How well do first-principles methods describe C5H4O2N4 (P-1)?

### Volume
| source | value | notes |
|---|---|---|
| expt. | 9.55 Å³/atom | 100 K, diffraction |
| r2SCAN+rVV10 | 9.13 Å³/atom | calculated |